When CrSbO₄ (space group Cmmm) (temperature: 300) is calculated with Boltzmann equation in the hybrid HSE06 (remark: without scattering by spins), the mean phonon thermal conductivity at 300 K from Boltzmann transport with the HSE06 hybrid functional is 54.89 W/m-K, the lowest directional lattice thermal conductivity at 300 K from the Boltzmann transport equation with HSE06 is 35.78 W/m-K and the HSE06 Boltzmann-transport lattice thermal conductivity anisotropy (highest/lowest direction) at 300 K is 2.23.

We ran Boltzmann equation in the hybrid HSE06 on defect chalcopyrite ZnGa₂S₄ (space group I4̄) (temperature: 300) and found that its mean phonon thermal conductivity at 300 K from Boltzmann transport with the HSE06 hybrid functional is 15.50 W/m-K, its lowest directional lattice thermal conductivity at 300 K from the Boltzmann transport equation with HSE06 is 13.78 W/m-K, its HSE06 Boltzmann-transport lattice thermal conductivity anisotropy (highest/lowest direction) at 300 K is 1.37, its mean relative phonon linewidth at 300 K (BTE, HSE06) is 0.89 % and its off-diagonal share of the lattice thermal conductivity at 300 K in an HSE06 BTE calculation is 0.44 %.

We ran Boltzmann equation in the hybrid HSE06 on zincblende CdSe (space group F4̄3m) (temperature: 300) and found that its mean phonon thermal conductivity at 300 K from Boltzmann transport with the HSE06 hybrid functional is 10.28 W/m-K, its lowest directional lattice thermal conductivity at 300 K from the Boltzmann transport equation with HSE06 is 10.28 W/m-K, its HSE06 Boltzmann-transport lattice thermal conductivity anisotropy (highest/lowest direction) at 300 K is 1.00, its mean relative phonon linewidth at 300 K (BTE, HSE06) is 2.80 % and its off-diagonal share of the lattice thermal conductivity at 300 K in an HSE06 BTE calculation is 1.00 %. In the lab, CdSe (P63mc) shows a thermal conductivity of 9 W/(m K) (300 K, approximate).

When SrZr(BO₃)₂ (space group R3̄) (temperature: 300) is calculated with Boltzmann equation in the hybrid HSE06, the mean phonon thermal conductivity at 300 K from Boltzmann transport with the HSE06 hybrid functional is 4.68 W/m-K, the lowest directional lattice thermal conductivity at 300 K from the Boltzmann transport equation with HSE06 is 3.49 W/m-K, the HSE06 Boltzmann-transport lattice thermal conductivity anisotropy (highest/lowest direction) at 300 K is 1.51, the mean relative phonon linewidth at 300 K (BTE, HSE06) is 2.15 % and the off-diagonal share of the lattice thermal conductivity at 300 K in an HSE06 BTE calculation is 5.92 %.

When Lu₂Si₂O₇ (space group C2/m) (temperature: 300) is calculated with Boltzmann equation in the hybrid HSE06, the mean phonon thermal conductivity at 300 K from Boltzmann transport with the HSE06 hybrid functional is 9.95 W/m-K, the lowest directional lattice thermal conductivity at 300 K from the Boltzmann transport equation with HSE06 is 7.78 W/m-K, the HSE06 Boltzmann-transport lattice thermal conductivity anisotropy (highest/lowest direction) at 300 K is 1.52, the mean relative phonon linewidth at 300 K (BTE, HSE06) is 1.55 % and the off-diagonal share of the lattice thermal conductivity at 300 K in an HSE06 BTE calculation is 2.09 %. When it is measured, the thermal conductivity is 8.7 W/(m K) (polycrystal, 295 K, steady-state thermoreflectance).

When PbNb2O6 (space group C2/c) (temperature: 300) is calculated with Boltzmann equation in the hybrid HSE06, the mean phonon thermal conductivity at 300 K from Boltzmann transport with the HSE06 hybrid functional is 2.70 W/m-K, the lowest directional lattice thermal conductivity at 300 K from the Boltzmann transport equation with HSE06 is 2.20 W/m-K, the HSE06 Boltzmann-transport lattice thermal conductivity anisotropy (highest/lowest direction) at 300 K is 1.54, the mean relative phonon linewidth at 300 K (BTE, HSE06) is 2.84 % and the off-diagonal share of the lattice thermal conductivity at 300 K in an HSE06 BTE calculation is 17.78 %.

When LiFePO4 (space group Pnma) (temperature: 300) is calculated with Boltzmann equation in the hybrid HSE06 (remark: without scattering by spins), the mean phonon thermal conductivity at 300 K from Boltzmann transport with the HSE06 hybrid functional is 2.57 W/m-K, the lowest directional lattice thermal conductivity at 300 K from the Boltzmann transport equation with HSE06 is 1.81 W/m-K and the HSE06 Boltzmann-transport lattice thermal conductivity anisotropy (highest/lowest direction) at 300 K is 1.86.

When Mg₂GeO₄ (space group Imma) (temperature: 300) is calculated with Boltzmann equation in the hybrid HSE06, the mean phonon thermal conductivity at 300 K from Boltzmann transport with the HSE06 hybrid functional is 18.74 W/m-K, the lowest directional lattice thermal conductivity at 300 K from the Boltzmann transport equation with HSE06 is 17.38 W/m-K, the HSE06 Boltzmann-transport lattice thermal conductivity anisotropy (highest/lowest direction) at 300 K is 1.21, the mean relative phonon linewidth at 300 K (BTE, HSE06) is 1.07 % and the off-diagonal share of the lattice thermal conductivity at 300 K in an HSE06 BTE calculation is 4.27 %.

We ran Boltzmann equation in the hybrid HSE06+D3 on ZrSeS (space group P3m1) (temperature: 300) and found that its mean phonon thermal conductivity at 300 K from Boltzmann transport with the HSE06 hybrid functional is 10.61 W/m-K, its lowest directional lattice thermal conductivity at 300 K from the Boltzmann transport equation with HSE06 is 4.30 W/m-K, its HSE06 Boltzmann-transport lattice thermal conductivity anisotropy (highest/lowest direction) at 300 K is 3.20, its mean relative phonon linewidth at 300 K (BTE, HSE06) is 1.86 % and its off-diagonal share of the lattice thermal conductivity at 300 K in an HSE06 BTE calculation is 0.70 %.

We ran Boltzmann equation in the hybrid HSE06 on YAlO₃ (space group Pnma) (temperature: 300) and found that its mean phonon thermal conductivity at 300 K from Boltzmann transport with the HSE06 hybrid functional is 10.95 W/m-K, its lowest directional lattice thermal conductivity at 300 K from the Boltzmann transport equation with HSE06 is 9.56 W/m-K, its HSE06 Boltzmann-transport lattice thermal conductivity anisotropy (highest/lowest direction) at 300 K is 1.24, its mean relative phonon linewidth at 300 K (BTE, HSE06) is 1.58 % and its off-diagonal share of the lattice thermal conductivity at 300 K in an HSE06 BTE calculation is 5.56 %. Measurements on it find a thermal conductivity of 11 W/(m K) (orthorhombic).

When Bi2GeTe4 (space group R-3m) (temperature: 300) is calculated with Boltzmann equation in the hybrid HSE06+D3, the mean phonon thermal conductivity at 300 K from Boltzmann transport with the HSE06 hybrid functional is 1.23 W/m-K, the lowest directional lattice thermal conductivity at 300 K from the Boltzmann transport equation with HSE06 is 0.88 W/m-K, the HSE06 Boltzmann-transport lattice thermal conductivity anisotropy (highest/lowest direction) at 300 K is 1.60, the mean relative phonon linewidth at 300 K (BTE, HSE06) is 3.40 % and the off-diagonal share of the lattice thermal conductivity at 300 K in an HSE06 BTE calculation is 16.00 %. Experiment gives it a thermal conductivity of 0.45 W/(m K) (295 K, less the electrons' part, lattice part quoted from Chen et al.).

We ran Boltzmann equation in the hybrid HSE06 on Gd₃CuO₆ (space group P1̄) (temperature: 300) (remark: without scattering by spins) and found that its mean phonon thermal conductivity at 300 K from Boltzmann transport with the HSE06 hybrid functional is 3.59 W/m-K, its lowest directional lattice thermal conductivity at 300 K from the Boltzmann transport equation with HSE06 is 2.99 W/m-K and its HSE06 Boltzmann-transport lattice thermal conductivity anisotropy (highest/lowest direction) at 300 K is 1.38.

We ran Boltzmann equation in the hybrid HSE06 on ScGa3N4 (space group Cm) (temperature: 300) and found that its mean phonon thermal conductivity at 300 K from Boltzmann transport with the HSE06 hybrid functional is 68.49 W/m-K, its lowest directional lattice thermal conductivity at 300 K from the Boltzmann transport equation with HSE06 is 57.26 W/m-K, its HSE06 Boltzmann-transport lattice thermal conductivity anisotropy (highest/lowest direction) at 300 K is 1.46, its mean relative phonon linewidth at 300 K (BTE, HSE06) is 0.40 % and its off-diagonal share of the lattice thermal conductivity at 300 K in an HSE06 BTE calculation is 0.00 %.

We ran Boltzmann equation in the hybrid HSE06 on defect chalcopyrite CdGa₂Te₄ (space group I4̄) (temperature: 300) and found that its mean phonon thermal conductivity at 300 K from Boltzmann transport with the HSE06 hybrid functional is 3.59 W/m-K, its lowest directional lattice thermal conductivity at 300 K from the Boltzmann transport equation with HSE06 is 3.33 W/m-K, its HSE06 Boltzmann-transport lattice thermal conductivity anisotropy (highest/lowest direction) at 300 K is 1.23, its mean relative phonon linewidth at 300 K (BTE, HSE06) is 0.99 % and its off-diagonal share of the lattice thermal conductivity at 300 K in an HSE06 BTE calculation is 1.07 %.

When Sr₂P₂Se₆ (space group P2₁/c) (temperature: 300) is calculated with Boltzmann equation in the hybrid HSE06, the mean phonon thermal conductivity at 300 K from Boltzmann transport with the HSE06 hybrid functional is 0.946 W/m-K, the lowest directional lattice thermal conductivity at 300 K from the Boltzmann transport equation with HSE06 is 0.87 W/m-K, the HSE06 Boltzmann-transport lattice thermal conductivity anisotropy (highest/lowest direction) at 300 K is 1.23, the mean relative phonon linewidth at 300 K (BTE, HSE06) is 2.78 % and the off-diagonal share of the lattice thermal conductivity at 300 K in an HSE06 BTE calculation is 14.55 %.

When MnCrF₅ (space group C2/c) (temperature: 300) is calculated with Boltzmann equation in the hybrid HSE06 (remark: without scattering by spins), the mean phonon thermal conductivity at 300 K from Boltzmann transport with the HSE06 hybrid functional is 2.23 W/m-K, the lowest directional lattice thermal conductivity at 300 K from the Boltzmann transport equation with HSE06 is 1.42 W/m-K and the HSE06 Boltzmann-transport lattice thermal conductivity anisotropy (highest/lowest direction) at 300 K is 2.23.